Calculated properties

monoclinic K2Si2O5 [Cc] by GGA-PBEsol -> unit-cell parameter a 16.577 Å, lattice parameter b 11.244 Å, unit-cell edge length c 9.988 Å, lattice angle β 116.67 °
TbPO4 [I41/amd] by GGA-PBEsol -> formation energy from the elements -3.12 eV per atom; vs experimental value: formation enthalpy -1969 kJ/mol, or -3.401 eV/atom (powder, 298.15 K, oxide-melt solution calorimetry)
SrSn2Se4 [Fdd2] by r2SCANh (remark: it relaxed far from the starting structure) -> unit-cell parameter a 21.304 Å, lattice parameter b 21.207 Å, unit-cell edge length c 15.495 Å; vs experimental value: a = 21.892, b = 21.893, c = 13.547 Å (293 K, diffraction, on the paper's own axes)
NaNO2 [Imm2] by BEEF-vdW -> stiffness matrix element C33 58.9 GPa, stiffness matrix element C44 13.3 GPa, stiffness matrix element C66 9.7 GPa
orthorhombic Ag2CrO4 [Pnma], single point on the r2SCAN geometry by r2SCAN with independent particles and HSE06's gap, where absorption reaches 1 per μm (remark: by direct transitions alone, 0.07 eV above the indirect gap) -> calculated optical bandgap 2.55 eV; vs experimental value: optical gap 1.8 eV (at room temperature, by optical absorption, on a single crystal)
monoclinic CuP2 [P21/c], single point on the r2SCAN geometry by PBE0 -> calculated Eg 2.19 eV; vs experimental value: band gap 1.55 eV (optical absorption edge at room temperature)
monazite LaPO4 by GGA-PBE -> unit-cell parameter a 6.543 Å, lattice parameter b 7.161 Å, unit-cell edge length c 8.337 Å, lattice angle β 125.89 °; vs experimental value: a = 6.839, b = 7.075, c = 6.508 Å (monazite, P21/n setting, powder XRD, on the paper's own axes)
CaTi2O4-type MgCr2O4 by r2SCAN+rVV10 -> unit-cell parameter a 2.834 Å, lattice parameter b 9.464 Å, unit-cell edge length c 9.647 Å; vs experimental value: a = 2.851, b = 9.489, c = 9.679 Å (powder, X-ray diffraction, on the paper's own axes)
Cs2W3O9(TeO3) [P63] by r²SCAN -> stiffness matrix element C33 49.7 GPa, stiffness matrix element C44 19.2 GPa, stiffness matrix element C66 46.7 GPa
α-Bi2Se3 by r²SCAN -> volume per atom 30.3 Å³ per atom; vs experimental value: volume 28.38 Å³/atom (diffraction)
triclinic CsCuS6 [P-1] by r2SCAN0 -> calculated minimum direct band gap 3.14 eV; vs experimental value: band gap 2.2 eV
rocksalt LaTe by rVV10 -> isotropic shear modulus 21.0 GPa, E_iso 55.8 GPa, orientation-averaged Poisson's ratio 0.331, stiffness matrix element C11 139 GPa, stiffness matrix element C12 13.1 GPa, stiffness matrix element C13 13.1 GPa